Calculated properties

[PBEsol] A-type Y2O3 (P-3m1), (0001) surface, 5.8 Å film: calculated VBM–CBM gap = 3.91 eV; vs experimental value: bulk Y2O3 (Ia-3): band gap = 5.6 eV (approximate)
[HSE06@PBE] trigonal ordered In0.5Al0.5N(11-20) (P3m1, no. 156), 5.0 Å slab: calculated VBM–CBM gap = 1.79 eV; vs experimental value: In0.5Al0.5N (alloy, wurtzite, P63mc): optical gap = 2.56 eV (film, sputtered on sapphire, degenerate n-type 10^20-10^21 cm-3, Burstein-Moss shifted)
[PBE] monoclinic HfWO4(001) (P2_1/c, no. 14), 5.1 Å slab: calculated VBM–CBM gap = 1.02 eV
[HSE06@PBE] ferroelectric orthorhombic ZrO2(100), 10.6 Å slab: calculated VBM–CBM gap = 5.67 eV; vs experimental value: bulk ZrO2 (phase not stated): band gap = 5.68 eV
[HSEsol] Al5PAs3Sb (Imm2): calculated VBM–CBM gap = 1.73 eV
[PBEsol] G-phase MnAl12(001), 7.4 Å slab: calculated VBM–CBM gap = 0.00 eV
[LDA] cubic YSc3Pt4Bi4 (P-43m, no. 215): calculated VBM–CBM gap = 0.00 eV
[PBE+D3] BiSbSeTe2 (Cm), (010) surface, 4.2 Å film: calculated VBM–CBM gap = 1.18 eV
[LDA] orthorhombic SnO (Pmn2_1, no. 31), atomically thin sheet, 2 ML: calculated VBM–CBM gap = 1.94 eV; vs experimental value: SnO (P4/nmm): optical gap = 4.2 eV (nanostructure, 1 layer, electron energy-loss onset)
[PBE] trigonal In2NAs(11-20) (P3m1, no. 156), 5.9 Å slab: calculated VBM–CBM gap = 0.34 eV
[SCAN] TiMoN (I41md): calculated VBM–CBM gap = 0.00 eV
[PBE] rhombohedral ordered PbSe0.5Te0.5(11-20) (R-3m, no. 166), 8.9 Å slab: calculated VBM–CBM gap = 0.94 eV; vs experimental value: bulk PbSe0.5Te0.5 (alloy, Fm-3m): band gap = 0.3 eV (300 K, optical gap)
[HSE06@PBE] orthorhombic ordered Ge0.5Si0.5O2(110) (C222_1, no. 20), 5.0 Å slab: calculated VBM–CBM gap = 6.26 eV
[HSE06@PBE] Si(111), 12.6 Å layer with hydrogen surface passivation: calculated VBM–CBM gap = 1.60 eV; vs experimental value: bulk Si (cubic, Fd-3m): band gap = 1.12 eV (298 K)
[GW (G0W0@PBE)] orthorhombic ordered Sn0.5Si0.5O2 (Pmn2_1, no. 31): calculated VBM–CBM gap = 3.57 eV
[PBEsol] orthorhombic PdNiSi2(010) (Pmmn, no. 59), 9.9 Å slab: calculated VBM–CBM gap = 0.00 eV
[PBE0@PBE] monoclinic Ge5SiP6 (Cm, no. 8), atomically thin sheet, 2 ML: calculated VBM–CBM gap = 1.93 eV
[HSE06@PBE] monoclinic SnPt2S3Se3 (Cm, no. 8), atomically thin sheet, number of layers: 1: calculated VBM–CBM gap = 1.72 eV
[PBE] Na3Ag2Cl5 (Immm), (010) surface, 5.5 Å film: calculated VBM–CBM gap = 2.34 eV
[LDA] monoclinic Ru2Rh(001) (C2/c, no. 15), 6.4 Å slab: calculated VBM–CBM gap = 0.00 eV
[HSE06@PBE] orthorhombic MgGeN2(100), 13.7 Å slab: calculated VBM–CBM gap = 2.77 eV; vs experimental value: MgGeN2 (Pna21): band gap = 4.28 eV (film, optical transmittance)
[PBE+D3(BJ)] monoclinic ordered Sb2Se1.5Te1.5 (Pm, no. 6), atomically thin sheet, 2 ML: calculated VBM–CBM gap = 0.49 eV; vs experimental value: bulk Sb2Se1.5Te1.5 (alloy): optical gap = 0.09 eV (optical properties)
[LDA] monoclinic Hf2TiSnO8 (P2, no. 3): calculated VBM–CBM gap = 3.10 eV
[HSE06@PBE] trigonal ordered Mg0.5Zn0.5Se(11-20) (P3m1, no. 156), 6.2 Å slab: calculated VBM–CBM gap = 3.27 eV